Computed values

Q: What does r2SCAN+rVV10 give for ordered IrTe₁.₅Se₁.₅ (space group Pmn2₁, no. 31)?
A: The formation enthalpy is -0.32 eV/atom.

Task: estimate the hybrid DFT (HSE06) result for ScZr2Ir3SnTe2 (space group Cm).
Answer: calculated energy band gap 1.24 eV

Task: estimate the G₀W₀@r2SCAN result for VAl₂Zn₄Li₈SbS₁₆ (space group P2, no. 3).
Answer: quasi-particle gap from single-shot GW 2.77 eV

Task: estimate the DFT (r2SCAN) result for a (331)-oriented surface of Al₂IrFe (space group Fm3̄m, no. 225).
Answer: work function φ 4.57 eV

Q: What does DFT (r2SCAN) give for Ti₈Rb₃O₁₇ (space group Cm, no. 8)?
A: The ρ_calc is 4.11 g/cm³, the E_compound − E_competing phases is -1 meV per atom and the E_coh per atom is 6.29 eV/atom.

Q: What does r2SCAN+rVV10 give for Mg2Tc(BF4)6 (space group R-3) (remark: the magnetic order is undecided)?
A: The magnetic moment per atom is 0.15 μB/atom.

Task: estimate the DFT (r2SCAN) result for SnCsF₃ (space group R3m, no. 160).
Answer: volume per atom 22.8 A^3/atom
Experimentally, SnCsF3 (P21/c) has a volume of 22.72 Å³/atom (296 K, diffraction).

Q: What does DFT (r2SCAN) give for IrOs₃Er₂ (space group P6₃/mmc, no. 194) (remark: 4f moments left out)?
A: The magnetic moment per atom is 0.00 μB/atom.

Task: estimate the DFT (r2SCAN) result for KBa7Hf8N16 (space group P4mm).
Answer: modulus of rigidity (G) 41 GPa and Young modulus 109 GPa

Task: estimate the DFT (r2SCAN) result for the (100) surface of SnTa4Nb4O21 (space group P2/c) (another cut).
Answer: surface formation energy 0.98 J/m²

Task: estimate the DFT (r2SCAN) result for a (0001)-oriented surface of ordered Ge₀.₅Si₀.₅ (space group R3̄m, no. 166).
Answer: surface formation energy 1.36 J/m²

Q: What does hybrid DFT (HSE06) give for ZnThAsN (space group Pmmn, no. 59)?
A: The calculated minimum direct energy gap is 1.40 eV and the calculated band gap in the presence of spin-orbit coupling is 1.36 eV.

Q: What does r2SCAN+rVV10 give for TaMgN₂ (space group I4₁/amd, no. 141)?
A: The modulus of rigidity (G) is 196 GPa and the Young modulus is 473 GPa.

Task: estimate the DFT (r2SCAN) result for Bi₃LuO₆ (space group R3̄, no. 148).
Answer: compression modulus 60 GPa

Task: estimate the DFT (r2SCAN) result for a (001)-oriented surface of AgInS₂O₈ (space group C2/m, no. 12) (remark: may be polar).
Answer: surface formation energy 0.96 J/m²

Task: estimate the DFT (r2SCAN) result for CrBe₄N₄ (space group P6₃mc, no. 186).
Answer: magnetic moment per atom 0.00 μB/atom